Formula, Symmetry, System, Theory, Remark, Result, experiment
Al3 In1 P4, I-42m, -, PET-OMAD-S (machine-learned potential), -, elastic stiffness constant C44 49.58 GPa; VRH Poisson's ratio 0.291; Vickers hardness H_V from an empirical formula 5.720 GPa; longitudinal wave speed c_L in a polycrystal 6.466 km/s; transverse wave speed c_T in a polycrystalline solid 3.508 km/s; θ_D from elastic constants 418.7 K, -
Hf1 N2 Zr1, P4/nmm, -, SevenNet-0 (machine-learned potential), -, bulk modulus 269 GPa, -
cristobalite-type boron arsenate, -, (001) in-plane biaxial strain of +1%, r²SCAN, -, strain energy 0.233 meV/atom; mean in-plane stress σ_∥ (positive = tensile) 0.705 GPa, -
C1 Si7, P3m1, -, PET-OMAD-S (machine-learned potential), -, bulk modulus 99 GPa, -
Cd1 Cl4 Tl2, I4/mmm, keeping the Cs₂CdCl₄ lattice, HSE06@PBE, -, theoretical smallest direct gap 4.468 eV, -
Ge1 Sn1 Sr1, P-6m2, -, r2SCAN+rVV10, -, ρλ figure of merit for basal-plane transport 14.47 10⁻¹⁶ Ω m²; ρ × λ parallel to the c axis 27.58 10⁻¹⁶ Ω m², -
Heusler LiPd2Ge, Fm-3m, -, PET-MAD-S 1.6 (machine-learned potential), without LO-TO splitting, highest Γ-point phonon frequency 392 1/cm, -
Hg1 Mg1 Se2, P3m1, -, GGA-PBEsol, -, polycrystalline shear modulus in the Voigt-Reuss-Hill approximation 13.75 GPa; isotropic Young's modulus in the Voigt–Reuss–Hill (VRH) scheme 37.71 GPa; elastic stiffness constant C11 70.13 GPa; elastic stiffness constant C12 43.36 GPa; elastic stiffness constant C13 34.75 GPa, -
Be1 Si1 Ta1, P6₃/mmc, keeping the BeHfSi lattice, TPSS, -, "near-Fermi-level density of states (DOS, window half-width ≈ 0.2 eV) 0.356 states/eV per atom", -
gallium mononitride, -, "(0001) biaxial strain, ε_∥ = -2.25%, ε_⊥ = 0", CHGNet 0.3.0+D3(BJ) (machine-learned potential), -, strain energy 14.78 meV/atom; mean in-plane stress σ_∥ (positive = tensile) -9.874 GPa, -
Lu1 Ni2 Sn1, Fm-3m, keeping the LiNi₂Sn lattice, DFT-LDA, -, net magnetic moment μ 0.0 μB per atom, -
Br1 F1 K2, P4/mmm, -, GGA-PBEsol, -, mass density 2.547 g/cc; average nearest-neighbour interatomic distance 3.067 Å; mean F–neighbor distance (6 nearest neighbors) 3.068 Å; mean Br–neighbor distance (6 nearest neighbors) 3.068 Å, -
Rb, Im-3m, +0.8% biaxial strain in the (001) plane, WC, -, theoretical electronic band gap 0.0 eV, "unstrained Rb (Im-3m): band gap = 0 eV (a metal, no gap)"
Al1 As1 B2 P2, I-4m2, -, DFT-LDA, -, orientationally averaged effective hole mass (harmonic average) 0.280 mₑ, -
antiperovskite Na₃OCl, -, (001) in-plane biaxial strain of +1%, r²SCAN, -, mass density 2.220 g/cc; average nearest-neighbour interatomic distance 2.422 Å; minimum distance from Na to its nearest neighbors 2.221 Å; largest Na–ligand distance in the first coordination shell 2.251 Å; strain perpendicular to the (001) plane -0.328 %, -
titanium, Fm-3m, at p = 8 GPa, GGA-PBE, -, V/N 16 Å³/atom, Ti (P63/mmc) at ambient pressure: volume = 17.64 Å³/atom (diffraction)
B1 Ga1 P1 Sb1, P3m1, -, PBEsol+SOC, doubtful: it includes the strain energy of another functional's geometry, formation energy per atom 0.0 eV/atom, -
B2NP, P3m1, -, GFN1-xTB (tight binding), -, theoretical smallest direct gap 1.178 eV, -
Cu2RhAg, P3m1, -, GGA-PBEsol, without LO-TO splitting, highest Γ-point phonon frequency 254 1/cm, -
beta-elemental tin, I4₁/amd, at p = 3 GPa, GFN1-xTB (tight binding), -, lowest zone-centre optic mode frequency (negative when imaginary) -52.90 1/cm, -
C1 N1 Nb2 W2, P4mm, -, GGA-PBEsol, -, elastic stiffness constant C33 566.4 GPa; elastic stiffness constant C44 151.0 GPa; polarization-averaged intraband plasma energy 5.044 eV; unscreened plasma energy in the basal plane 5.552 eV; c-axis unscreened plasma energy 3.828 eV; direction-averaged ρλ 12.15 10⁻¹⁶ Ω m², -
Ir3Ag, P4/mmm, -, GGA-PBEsol, -, elastic stiffness constant C13 194.4 GPa; elastic stiffness constant C33 360.6 GPa; elastic stiffness constant C44 131.4 GPa; VRH Poisson's ratio 0.287; longitudinal wave speed c_L in a polycrystal 4.875 km/s; transverse wave speed c_T in a polycrystalline solid 2.666 km/s, -
TaP, P63/mmc, on the lattice of VP, r²SCAN, -, intrinsic resistivity at 300 K 15 μΩ·cm, "unstrained TaP (I41md): resistivity = 77.98 μΩ cm (single crystal, in the basal plane, 300 K, dc transport in a PPMS)"
C1 Si3, R3m, -, DFT-LDA, -, V/N 14 Å³/atom, -
Ag1 Mo3, Cmmm, -, GGA-PBEsol, -, VRH Poisson's ratio 0.394; longitudinal wave speed c_L in a polycrystal 5.255 km/s; transverse wave speed c_T in a polycrystalline solid 2.194 km/s; θ_D from elastic constants 295.5 K, -
C1 Mo1 N2 Ti2, P3m1, keeping the Ti₂HfCN₂ lattice, GGA-PBEsol, -, ρ × λ parallel to the c axis 9.748 10⁻¹⁶ Ω m², -
C2 N1 Nb1 Ti2, I4mm, -, GGA-PBEsol, -, bulk modulus 295 GPa, -
C1 Hf1 N1 Ti1, P3m1, -, r²SCAN, -, intrinsic resistivity at 300 K 34 μΩ·cm, -
Ge1 O4 Sn1, Cmmm, -, GGA-PBEsol, without LO-TO splitting, highest Γ-point phonon frequency 773 1/cm, -
Heusler ScCu2Ga, Fm-3m, -, PET-OMAD-S (machine-learned potential), without LO-TO splitting, highest Γ-point phonon frequency 258 1/cm, -
Cd1 H2 O2, P-3m1, (0001) in-plane biaxial strain of -2.4%, r2SCAN+D3(BJ), doubtful, orientationally averaged effective hole mass (harmonic average) 1.132 mₑ, -
B2 ZrRu, Pm-3m, -, DFT-LDA, -, bulk modulus 215 GPa, -